Within GGA-PBEsol, Mn substituting for Cr in Li2Cr3TeO8 in R-3m (1 in 6) is found to have a lattice parameter a of 5.870 Å, a unit-cell parameter c of 15.29 Å, an average distance from the impurity site to the 6 nearest atoms of 2.030 Å and a ΔV/V (per-atom volumes) of 0.693 %. Within GGA-PBE, an isolated sheet of HfZrPtS$_6$ is found to have a lattice parameter a of 6.175 Å and a geometric thickness (center to center of the outermost atoms) of 2.903 Å. Within LDA, trigonal Ag$_2$F in P-3m1 is found to have a lattice parameter a of 2.889 Å and a unit-cell parameter c of 5.685 Å. When Ag2F (P-3m1) is measured, a = 2.977, c = 5.688 Å (diffraction). Within GGA-PBEsol, WN in P63mc is found to have a lattice parameter a of 2.887 Å and a unit-cell parameter c of 6.409 Å. Within GGA-PBEsol, orthorhombic GeSiO$_4$ in C222$_1$ is found to have a lattice parameter a of 7.075 Å, a unit-cell edge length b of 7.080 Å, a unit-cell parameter c of 7.014 Å, a ρ$_{calc}$ of 3.114 g/cm3, a nearest-neighbor distance averaged over all atoms of 1.649 Å and an average bond length from Ge to its 4 closest atoms of 1.742 Å. Within GGA-PBE, C14 Laves phase TaFe$_2$ is found to have a lattice parameter a of 4.786 Å and a unit-cell parameter c of 7.846 Å. As measured, it has a = 4.827, c = 7.838 Å (C14, 298 K). Sb substituting for Ge (site 1 of 2) in Sn3Ge3N8 in C2 (1 in 6) was studied in r²SCAN, where its lattice parameter a equals 10.21 Å, its unit-cell edge length b equals 7.240 Å, its unit-cell parameter c equals 7.131 Å and its ΔV/V (per-atom volumes) equals 3.629 %. Niobium substituting for germanium in scheelite-type HfGeO$_4$ (substitution level 1/4) was studied in GGA-PBE, where its lattice parameter a equals 4.963 Å, its unit-cell parameter c equals 10.59 Å, its average distance from the impurity site to the 4 nearest atoms equals 1.951 Å and its ΔV/V (per-atom volumes) equals 2.081 %.